We ran r2SCAN+D3(BJ) on trigonal PtPBr in P3m1 and found that its density of states within about 0.4 eV of the Fermi energy is 0.085 states/eV per atom.
When a (100)-oriented film of TiNbO4 (approximately 13 Å in thickness, {110}-oriented in the parent tetragonal frame, selenium in place of the outermost oxygen) is calculated with r2SCAN (remark: doubtful), the work function is 5.1 eV.
We ran HSE06@PBE on a nanosheet of alpha-tin selenide (3-layer) and found that its electron affinity (EA) is 3.4 eV. In experiments on SnSe (orthorhombic (GeS-type, Pnma)), the electron affinity is 4.03 eV ((100) face, photoemission plus optical absorption).
We ran PBE on Sr4In2PN in Amm2 and found that its formation energy is -0.6 eV per atom.
We ran PBE+D3 on hexagonal Al2GaB3N3P3 in P-62m and found that its calculated highest occupied to lowest unoccupied eigenvalue gap is 0.182 eV.
We ran PET-OMAD-S (machine-learned potential) on neutral v_Si (site 1 of 4) in orthorhombic TiNbSi4 in Amm2 (30 atoms per supercell, pure elements as reference) and found that its formation energy E_f is 0.4 eV.
When monoclinic PbCdI4 in P2/m is calculated with MACE-MPA-0+D3(BJ) (machine-learned potential), the bulk modulus K is 14 GPa.
When a nanosheet of monoclinic Pb5SnO6 in Pm (1 ML) is calculated with LDA (remark: doubtful), the electron affinity (EA) is 2.2 eV.
When tetragonal Ti3Hf2C2N3 in I4/mmm is calculated with MACE-MPA-0 (machine-learned potential), the Hill shear modulus is 176.5 GPa, the Hill-averaged Young's modulus is 436.2 GPa, the C11 is 506.0 GPa, the C12 is 171.7 GPa, the C13 is 131.6 GPa and the C33 is 595.4 GPa.
We ran PET-MAD-S 1.6 (machine-learned potential) on a (11-20)-oriented 2H-copper indium oxide surface in P6_3/mmc (6.7 Å thick) and found that its surface formation energy is 1.0 J/m2.
We ran LDA on orthorhombic CdAlInO4 in Imma and found that its volume is 12 Å³/atom.
We ran AM05 on neutral v_Cs in B2 cesium hydride (32-atom simulation cell) and found that its calculated width of the largest electronic gap close to E_F is 2.593 eV and its calculated highest occupied to lowest unoccupied eigenvalue gap is 0.000 eV. In the lab, CsH (Fm-3m) shows a band gap of 4.4 eV (at zero pressure).